r2SCAN gives Li₂ThO₃ (space group C2/c) a mean atomic volume of 14.2 Å3/atom.
r2SCAN gives BaMgSiO4 (space group I-4) a mean atomic volume of 15.6 Å3/atom.
r2SCAN predicts that BaMgGeO₄ (space group P6₃) has a mean atomic volume of 16.1 Å3/atom.
r2SCAN+U+rVV10 gives MnCl (space group Cmcm) a mean atomic volume of 21.0 Å3/atom.
Experiment gives KCoO2 (P4/nmm) a volume of 14.36 Å³/atom (diffraction). r2SCAN+U gives KCoO2 (space group I-42d) a mean atomic volume of 14.8 Å3/atom.
r2SCAN gives MnNiZn (space group P4mm) a mean atomic volume of 12.7 Å3/atom.
r2SCAN gives Cs₃Co₅Fe₂Se₁₀ (space group I4̄m2) a mean atomic volume of 25.8 Å3/atom.
r2SCAN predicts that Ba₂InO₃Br (space group P4/nmm) has a mean atomic volume of 20.2 Å3/atom.
r2SCAN predicts that Sc₂CBr (space group R3̄m) has a mean atomic volume of 17.1 Å3/atom.
Measurements on LiF (Fm-3m) find a volume of 8.17 Å³/atom (diffraction). r2SCAN predicts that wurtzite LiF has a mean atomic volume of 9.8 Å3/atom.
r2SCAN gives Sr(OH)₂ (space group Pnma) a mean atomic volume of 11.6 Å3/atom.
r2SCAN gives Mn₂PtTe (space group Cmme) a mean atomic volume of 22.3 Å3/atom.
r2SCAN predicts that CoBr₂ (space group P3̄m1) has a mean atomic volume of 25.7 Å3/atom.
r2SCAN predicts that Mn₅Ir₂PtTe₂ (space group P4/nmm) has a mean atomic volume of 19.5 Å3/atom.
r2SCAN predicts that K₃MoO₄F (space group R3m) has a mean atomic volume of 18.2 Å3/atom.
In the lab, BaLa2ZnO5 (I4/mcm) shows a volume of 15.38 Å³/atom (diffraction). r2SCAN gives BaLa2ZnO5 (space group I4/mcm) a mean atomic volume of 15.3 Å3/atom.
r2SCAN+U+rVV10 predicts that Cs₂MnCl₄ (space group I4/mmm) has a mean atomic volume of 31.3 Å3/atom.
r2SCAN gives MnCoRh3Be (space group P4/nmm) a mean atomic volume of 12.4 Å3/atom.
r2SCAN gives Ca₂Mg₃FeAs₄ (space group P3m1) a mean atomic volume of 22.5 Å3/atom.
r2SCAN predicts that Li3Co5Fe2Se10 (space group P-4m2) has a mean atomic volume of 22.0 Å3/atom.
r2SCAN gives Mn₂Ni₃Ge (space group P4/mmm) a mean atomic volume of 12.2 Å3/atom.